Simulation summary

B$_2$GeRu$_5$W$_2$ in P4/mbm, H$_\text{i}$
functional: r²SCAN
E$_{bind}$ (single H interstitial): -0.63 eV
ΔV on adding one H atom: 2.8 Å3
change in total cell magnetisation on addition of one hydrogen atom: 0.00 μ_B

CaLa$_5$N$_{21}$OSi$_{12}$ in P1
functional: an estimate of Ce³⁺'s light (r²SCAN+U ΔSCF and a learned potential's force constants)
predicted Stokes shift ΔS of the Ce³⁺ activator: 0.39 eV
estimated PL linewidth of each Ce(III) doublet component at T = 300 K: 266 meV

Be$_2$Cl$_4$S$_2$Si in Ibam
functional: HSE06
calculated energy band gap: 4.60 eV

BaN$_2$Ti in Pbca
functional: r²SCAN
formation energy from the elements: -1.49 eV atom⁻¹